DFT results

- MoVSSe₃ (P3m1), under biaxial strain of +1% in the (0001) plane: PBE+D3(BJ) DOS near E_F (about ±0.2 eV) 0.321 states/eV per atom, electron spin polarization in an energy window around E_F -49.58 %, largest single-site spin moment (m_max) 0.754 μB, strain-induced change in total energy 2.362 meV per atom, mean in-plane normal stress in the tension-positive convention 2.002 GPa
- tetragonal cesium superoxide, at a pressure of 2 GPa: DFT-LDA DOS near E_F (about ±0.2 eV) 1.966 states/eV per atom, mean Fermi velocity ⟨v_F⟩ 1.217 10⁵ m/s
- Ir₂TlPb₂ (P3̄m1): TPSS (remark: doubtful: it includes the strain energy of another functional's geometry) formation enthalpy 0.3 eV atom⁻¹
- LiBiS₂ (P4/mmm), under biaxial strain of +2.25% in the (001) plane: DFT (PBE) strain-induced change in total energy 8.471 meV per atom, mean in-plane normal stress in the tension-positive convention 2.695 GPa
- B2NAs (P-6m2), on the lattice of B2NP: rev-vdW-DF2 (remark: without LO-TO splitting) top zone-centre optical mode 1373 cm⁻¹
- ordered KTa₀.₅Nb₀.₅O₃ (Pm), under biaxial strain of -1.5% in the (001) plane: DFT (r2SCAN) strain-induced change in total energy 5.446 meV per atom, mean in-plane normal stress in the tension-positive convention -4.856 GPa
- KMgYN₂ (P4̄m2), at a pressure of 2 GPa: DFT (PBEsol) wavenumber of the lowest-lying optical phonon at the Brillouin zone centre (negative if imaginary) 57.94 cm⁻¹, average electronic part of the relative permittivity 4.873, orientationally averaged refractive index in the long-wavelength limit 2.207
- ZrSnS₃Se (P3m1), under uniaxial strain of +1.5% in the [11̄00] direction, other dimensions fixed: vdW-DF reciprocal of the direction-averaged inverse hole effective mass 0.320 m_0
- zinc-blende ZnTe, under uniaxial strain of -4.5% in the [110] direction, other dimensions fixed: MACE-MPA-0 (machine-learned potential) strain-induced change in total energy 15.92 meV per atom, uniaxial stress (tension positive) -3.889 GPa
- InPS₄ (I4̄): DFT (PBE) cell length a 5.849 Å, c lattice constant 9.144 Å, ρ 2.910 g/cc, nearest-neighbor distance averaged over all atoms 2.137 Å, minimum distance from In to its nearest neighbors 2.524 Å, maximum first-shell bond length around indium 2.524 Å; vs lab value: a = 5.623 Å (tetragonal), density 3.16 g/cm³ (tetragonal)
- Heusler LuCu2In (Fm-3m), at 5 GPa: DFT (PBE) cell volume per atom 17 Å³ per atom; vs lab value: LuCu2In (Fm-3m) at ambient pressure: volume 17.24 Å³/atom (diffraction)
- ordered Sc₀.₅In₀.₅N (P4/mmm), +1.2% [110] uniaxial strain: PET-OMat-S (machine-learned potential) strain-induced change in total energy 1.297 meV per atom, uniaxial stress (tension positive) 2.739 GPa
- ordered Cs₀.₅Rb₁.₅FBr (I4/mmm): DFT (PBE) formation enthalpy -2.1 eV atom⁻¹
- ordered Cd₀.₅Mg₀.₅V₂O₄ (F4̄3m): SevenNet-l3i5 (machine-learned potential) wavenumber of the lowest-lying optical phonon at the Brillouin zone centre (negative if imaginary) -134.8 cm⁻¹
- bismuth selenide, two-dimensional crystal, strained +1.6% along both in-plane axes: DFT (PBEsol) nearest-neighbor distance averaged over all atoms 2.774 Å, vertical height h between the lowest and highest atoms 6.054 Å, minimum distance from Bi to its nearest neighbors 2.705 Å, maximum first-shell bond length around bismuth 3.167 Å
- K₂PbSnI₆ (P4/mmm): PET-MAD-S 1.6 (machine-learned potential) wavenumber of the lowest-lying optical phonon at the Brillouin zone centre (negative if imaginary) -51.81 cm⁻¹
- ordered Si₀.₅Ge₀.₅ (P3m1), under biaxial strain of +2% in the (0001) plane: MACE-MPA-0 (machine-learned potential) (remark: without LO-TO splitting) top zone-centre optical mode 395 cm⁻¹; vs lab value: Si0.5Ge0.5 (diamond-type random alloy, Fd-3m): highest zone-centre phonon 490 cm⁻¹ (film, 300 K, Raman scattering)
- Ge₂Sc₂Te₅ (R3m): rev-vdW-DF2 ρ 5.591 g/cc, nearest-neighbor distance averaged over all atoms 2.842 Å, cell length a 4.086 Å, c lattice constant 53.81 Å, Sc-site bond length averaged over the 6 nearest neighbours 2.928 Å
- CdCuO2 (P4/nmm): r2SCAN+rVV10 ρ 6.927 g/cc, nearest-neighbor distance averaged over all atoms 2.050 Å, cell length a 3.944 Å, c lattice constant 6.410 Å, Cu-site bond length averaged over the 4 nearest neighbours 1.998 Å
- Si₂GeO₆ (C2), ε_biax = +2.4% in the (001) plane, all other strains zero: vdW-DF-C09 m_e* 0.63 m_0
- WMoTe4 (P-6m2), -0.8% biaxial strain in the (0001) plane: rev-vdW-DF2 cell volume per atom 25 Å³ per atom
- ordered Ba₀.₅Ca₀.₅TiO₃ (P4/mmm): DFT (PBEsol) calculated band gap 1.8 eV
- Ta₂MoLi (Fm3̄m): DFT (PBEsol) (remark: doubtful) mean Fermi velocity ⟨v_F⟩ 3.625 10⁵ m/s
- MnFe (P-6m2): AM05 DOS near E_F (about ±0.2 eV) 1.148 states/eV per atom, mean Fermi velocity ⟨v_F⟩ 3.473 10⁵ m/s
- BaAl2ZrO6 (P4/mmm): DFT (PBEsol) cell volume per atom 10 Å³ per atom
- ordered AlIn₀.₅Ga₀.₅O₃ (P6̄m2): HSEsol calculated lowest direct band-gap energy E_dir 3.615 eV
- RhCo (Pm3̄m): DFT (r2SCAN) (remark: doubtful: it includes the strain energy of another functional's geometry) formation enthalpy 0.0 eV atom⁻¹
- Ti (P6/mmm), -0.5% uniaxial strain along [11-20]: spline MEAM (force field) (remark: without LO-TO splitting) top zone-centre optical mode 213 cm⁻¹
- magnesium silicon phosphide (Pna2₁): DFT (PBE) ρ 2.232 g/cc, nearest-neighbor distance averaged over all atoms 2.325 Å, cell length a 6.611 Å, lattice parameter b 8.073 Å, c lattice constant 6.377 Å, P-site bond length averaged over the 2 nearest neighbours 2.266 Å; vs lab value: MgSiP2 (chalcopyrite, I-42d): density 2.3 g/cm³ (298 K, X-ray)
- Hf₂Ti₂VSi₃ (Pm): DFT (PBE) DOS near E_F (about ±0.2 eV) 0.677 states/eV per atom, electron spin polarization in an energy window around E_F 2.48 %, largest single-site spin moment (m_max) 0.462 μB
- MgNiTi2O6 (R3), at 7.5 GPa: DFT (PBEsol) total magnetic moment per atom 0.2 μB/atom
- VW₃ (Cmmm): PET-OMat-S (machine-learned potential) incompressibility 265 GPa